Calculated properties

monoclinic Mn$_{2}$AlHfSiN$_{5}$ (P2$_{1}$, no. 4) | DFT-r2SCAN | shear modulus of elasticity: 72 GPa | Young's modulus: 189 GPa
BaFeSi4O10 (P4/ncc) | r²SCAN+U | shear modulus of elasticity: 28 GPa | Young's modulus: 77 GPa
monoclinic Mg$_{4}$HfSn(CN$_{2}$)$_{2}$N$_{4}$ (P2/m, no. 10) | DFT-PBEsol | shear modulus of elasticity: 40 GPa | Young's modulus: 109 GPa
trigonal LiVS$_{2}$ (lithium vanadium disulfide) (P31m, no. 157) | DFT-r2SCAN | shear modulus of elasticity: 45 GPa | Young's modulus: 112 GPa
monoclinic Mg$_{2}$NbO$_{2}$F$_{3}$ (Pm, no. 6) | DFT-r2SCAN | shear modulus of elasticity: 54.5 GPa | Young's modulus: 134 GPa
tetragonal Hf$_{2}$TiGeO$_{8}$ (I$\bar{4}$2m, no. 121) | DFT-r2SCAN | shear modulus of elasticity: 80.5 GPa | Young's modulus: 217 GPa
rhombohedral VMnCo$_{4}$Ge$_{2}$ (R$\bar{3}$m, no. 166) | DFT-r2SCAN | shear modulus of elasticity: 101 GPa | Young's modulus: 261 GPa
tetragonal HgAsP (P4$_{1}$2$_{1}$2, no. 92) | r²SCAN+rVV10 | shear modulus of elasticity: 26 GPa | Young's modulus: 67 GPa
hexagonal CaTeO$_{3}$ (calcium tellurite) (P6$_{3}$mc, no. 186) | DFT-r2SCAN | shear modulus of elasticity: 23 GPa | Young's modulus: 61 GPa
monoclinic Na$_{2}$Hf$_{3}$S$_{6}$ (C2/m, no. 12) | DFT-r2SCAN | shear modulus of elasticity: 34 GPa | Young's modulus: 84 GPa
tetragonal ZnGa$_{2}$SiN$_{4}$ (I$\bar{4}$2m, no. 121) | DFT-r2SCAN | shear modulus of elasticity: 120 GPa | Young's modulus: 301 GPa
cubic Fe$_{3}$PdN (Pm$\bar{3}$m, no. 221) | DFT-r2SCAN | shear modulus of elasticity: 51 GPa | Young's modulus: 141 GPa
orthorhombic LiBa$_{3}$Nb$_{2}$O$_{5}$(BO$_{3}$)$_{2}$F (Amm2, no. 38) | DFT-PBEsol | shear modulus of elasticity: 28 GPa | Young's modulus: 76 GPa
tetragonal CsSiBS$_{4}$ (I$\bar{4}$, no. 82) | DFT-r2SCAN | shear modulus of elasticity: 8 GPa | Young's modulus: 20 GPa
tetragonal WOs$_{2}$Al$_{3}$Ge$_{2}$ (P4/mmm, no. 123) | DFT-r2SCAN | shear modulus of elasticity: 138 GPa | Young's modulus: 341 GPa
triclinic Ga$_{3}$OCl$_{5}$ (P$\bar{1}$, no. 2) | r²SCAN+rVV10 | shear modulus of elasticity: 5 GPa | Young's modulus: 12 GPa
tetragonal CsZnBiSb (I4/mmm, no. 139) | r²SCAN+rVV10 | shear modulus of elasticity: 13 GPa | Young's modulus: 34 GPa
C15 TaV2 (Fd-3m) | r²SCAN+rVV10 | shear modulus of elasticity: 32 GPa | Young's modulus: 93 GPa; vs experimental value: shear modulus = 47.8 GPa (10 K, resonant ultrasound spectroscopy); TaV2 (alloy, Im-3m): Young's modulus = 143.8 GPa (295 K, resonant ultrasound spectroscopy)
orthorhombic LiAlH$_{4}$ (lithium aluminum hydride) (Cmmm, no. 65) | DFT-r2SCAN | shear modulus of elasticity: 31 GPa | Young's modulus: 74 GPa
RuBe2Al4 (Cmmm) | DFT-PBEsol | shear modulus of elasticity: 93 GPa | Young's modulus: 226 GPa
orthorhombic NaSrCa$_{2}$Nb$_{4}$O$_{12}$ (Pmmn, no. 59) | DFT-r2SCAN | shear modulus of elasticity: 91 GPa | Young's modulus: 232 GPa
VO2F (Cmm2) | r²SCAN+U | shear modulus of elasticity: 22 GPa | Young's modulus: 52 GPa
NaCaTi3NbV2Co6Sb8 (Pm) | DFT-r2SCAN | shear modulus of elasticity: 53 GPa | Young's modulus: 132 GPa
monoclinic Ti$_{2}$NbO$_{6}$ (C2/m, no. 12) | r²SCAN+U | shear modulus of elasticity: 109 GPa | Young's modulus: 283 GPa
rhombohedral Sr$_{2}$Zr$_{7}$O$_{16}$ (R$\bar{3}$, no. 148) | DFT-r2SCAN | shear modulus of elasticity: 92 GPa | Young's modulus: 237 GPa
Ti2Nb3Co4CuGe4Si (I-4m2) | DFT-r2SCAN | shear modulus of elasticity: 101 GPa | Young's modulus: 255 GPa
cubic RbHgZnF$_{6}$ (F$\bar{4}$3m, no. 216) | DFT-r2SCAN | shear modulus of elasticity: 27 GPa | Young's modulus: 72 GPa
monoclinic In$_{7}$Se$_{2}$S$_{7}$ (C2/m, no. 12) | r²SCAN+rVV10 | shear modulus of elasticity: 30 GPa | Young's modulus: 76 GPa
monoclinic SrErNiH$_{5}$ (P2$_{1}$/m, no. 11) | DFT-r2SCAN | shear modulus of elasticity: 37 GPa | Young's modulus: 93 GPa
orthorhombic TiTaO$_{3}$N (P2$_{1}$2$_{1}$2$_{1}$, no. 19) | DFT-r2SCAN | shear modulus of elasticity: 128 GPa | Young's modulus: 331 GPa
monoclinic CdZnP$_{4}$ (Cc, no. 9) | DFT-r2SCAN | shear modulus of elasticity: 34 GPa | Young's modulus: 87 GPa
La3Ga3Al2O12 (Ia-3d) | DFT-r2SCAN | shear modulus of elasticity: 86 GPa | Young's modulus: 220 GPa